{"compound": "tetragonal Ba₂Pd intermetallic", "space_group": "I4/mmm, no. 139", "system": "on the lattice of Sr2Pd", "method": "HSE", "lowest zone-center optical phonon frequency (negative if imaginary) [1/cm]": 36.39}
{"compound": "orthorhombic Mg₂GeO₄", "space_group": "Imma, no. 74", "system": "+2% uniaxial strain along [001]", "method": "r²SCAN", "lowest zone-center optical phonon frequency (negative if imaginary) [1/cm]": 158.4}
{"compound": "HfPt3S8", "space_group": "P-3m1", "system": "-1.5% biaxial strain in the (0001) plane", "method": "HSE06+D3(BJ)", "lowest zone-center optical phonon frequency (negative if imaginary) [1/cm]": 28.37}
{"compound": "trigonal HfZrSe₂Te₂", "space_group": "P3̄m1, no. 164", "method": "optB88-vdW", "lowest zone-center optical phonon frequency (negative if imaginary) [1/cm]": 12.27}
{"compound": "hexagonal YFBr₂", "space_group": "P6₃/mmc, no. 194", "method": "HSE06+D3", "lowest zone-center optical phonon frequency (negative if imaginary) [1/cm]": 13.21}
{"compound": "tetragonal calcium copper magnesium silicide (CaCuMgSi₂)", "space_group": "I4̄m2, no. 119", "method": "PET-MAD-S 1.6 (machine-learned potential)", "lowest zone-center optical phonon frequency (negative if imaginary) [1/cm]": 122.1}
{"compound": "tetragonal CdZn₄SSe₄", "space_group": "I4̄m2, no. 119", "method": "GGA-PBEsol", "lowest zone-center optical phonon frequency (negative if imaginary) [1/cm]": 40.55}
{"compound": "rhombohedral lanthanum nickel telluride (La₂NiTe)", "space_group": "R3̄m, no. 166", "method": "PET-OMat-S (machine-learned potential)", "lowest zone-center optical phonon frequency (negative if imaginary) [1/cm]": 61.49}
{"compound": "orthorhombic CaIrZn intermetallic", "space_group": "Imma, no. 74", "method": "PET-OMAD-S (machine-learned potential)", "lowest zone-center optical phonon frequency (negative if imaginary) [1/cm]": 73.50}
{"compound": "tetragonal CuIn₂AsSe₂", "space_group": "I4̄m2, no. 119", "system": "+1.5% biaxial strain in the (001) plane", "method": "PBEsol+SOC", "lowest zone-center optical phonon frequency (negative if imaginary) [1/cm]": 42.84}
{"compound": "delafossite PdCoO₂", "space_group": "R3̄m, no. 166", "method": "PET-OMat-S (machine-learned potential)", "lowest zone-center optical phonon frequency (negative if imaginary) [1/cm]": 156.1}
{"compound": "rhombohedral LaAlO₃", "system": "+1% uniaxial strain along [11-20]", "method": "GGA-PBEsol", "lowest zone-center optical phonon frequency (negative if imaginary) [1/cm]": 55.51, "mean κ_lat (T = 300 K) [W/mK]": 8.799, "κ_lat ⊥ c at 300 K [W/mK]": 8.662, "lattice thermal conductivity in the c direction at 300 K [W/mK]": 9.071, "isotopically pure lattice thermal conductivity κ_pure at 300 K, averaged over x, y and z [W/mK]": 8.805, "experimental value": "unstrained LaAlO3 (R-3c): thermal conductivity 9 W/(m K) (295 K), thermal conductivity 11.5 W/(m K) (295 K, dc heated bar)"}
{"compound": "orthorhombic Ta₃NbCo₂ intermetallic", "space_group": "Fmm2, no. 42", "method": "PET-OMat-S (machine-learned potential)", "lowest zone-center optical phonon frequency (negative if imaginary) [1/cm]": 100.8}
{"compound": "orthorhombic calcium tin oxide (Ca₂SnO₄)", "space_group": "Pbam, no. 55", "method": "GGA-PBEsol", "lowest zone-center optical phonon frequency (negative if imaginary) [1/cm]": 103.9, "mean κ_lat (T = 300 K) [W/mK]": 9.991, "isotopically pure lattice thermal conductivity κ_pure at 300 K, averaged over x, y and z [W/mK]": 10.15}
{"compound": "YAuOS", "space_group": "R-3m", "method": "GGA-PBEsol", "lowest zone-center optical phonon frequency (negative if imaginary) [1/cm]": -51.57}
{"compound": "trigonal barium indium hydride (BaIn₂H₂)", "space_group": "P3̄m1, no. 164", "method": "PET-OMAD-S (machine-learned potential)", "lowest zone-center optical phonon frequency (negative if imaginary) [1/cm]": 70.74}